Calculated properties

Within HSE06, Ge1 Os2 Si2 (space group No. 60) is found to have a theoretical electronic band gap of 1.42 eV. Within r²SCAN+rVV10, Br3 Mg1 Na1 (space group No. 148) is found to have a theoretical electronic band gap of 5.00 eV. La1 O4 Y1 (space group No. 8) was studied in HSE06, where its theoretical electronic band gap equals 5.52 eV. Within HSE06, Bi1 O6 Sb1 Ti1 (space group No. 149) is found to have a theoretical electronic band gap of 3.09 eV. Gd1 Lu3 O6 (space group No. 206) was studied in HSE06, where its theoretical electronic band gap equals 5.31 eV. Ca2Mg(CO3)3 (space group P31c) was studied in DD-r²SCANH, where its theoretical electronic band gap equals 9.24 eV. Within HSE06, KIn2O3 (space group I4/mmm) is found to have a theoretical electronic band gap of 2.34 eV. O6 Sb2 W1 (space group No. 42) was studied in G0W0 with spin-orbit coupling, where its theoretical electronic band gap equals 3.88 eV. In the lab, O6 Sb2 W1 (P-1) shows a band gap of 2.42 eV (nanostructure, UV-vis absorption edge of a suspension). Within HSE06, N4 Si2 Ti1 (space group No. 164) is found to have a theoretical electronic band gap of 1.65 eV. Within r2SCAN, Hg1 Se2 (space group No. 152) is found to have a theoretical electronic band gap of 1.37 eV. K2CdTiSe4 (space group I-42m) was studied in QSGW, where its theoretical electronic band gap equals 3.32 eV. PbTbF5 (space group P3m1) was studied in HSE06 (remark: 4f levels left out), where its theoretical electronic band gap equals 5.20 eV.